Calculated properties

crystal  space group  system  theory  remark  result  expt.
Ta2CuGa3  P63/mmc, no. 194  -  PBEsol  -  average volume per atom 14 Å3/atom  -
Li2ZnSiS4  Pc, no. 7  -  r²SCAN+rVV10  -  net magnetization 0.0 Bohr magnetons per atom  -
Fe2CuGe2  Pmma, no. 51  -  r2SCAN  -  lowest formation energy of an A_B + B_A antisite defect pair 0.58 eV  -
TiW2Re  Immm, no. 71  -  r2SCAN  -  average volume per atom 15 Å3/atom  -
SnGe7Te8  R3m, no. 160  point defect N_i  a hydrogen-like model (on r²SCAN+rVV10's band mass)  a hydrogen-like estimate  acceptor transition level relative to the valence band maximum 0.00 eV  -
ZnScGaO4  R3m  -  derived from HSE06, and from the study of self-trapping (r²SCAN, with the carrier's self-interaction removed), with any spin-orbit correction  -  theoretical separation of the self-trapped hole level from the CBM (any SOC correction included in the gap) 3.08 eV  -
Lu5Ge3  P63/mcm, no. 193  -  r2SCAN  -  bulk modulus B_0 83 GPa  -
PdCrO2  R-3m, no. 166  -  r2SCAN  -  theoretical band-gap energy 0.0 eV  band gap = 0 eV (a metal, no gap)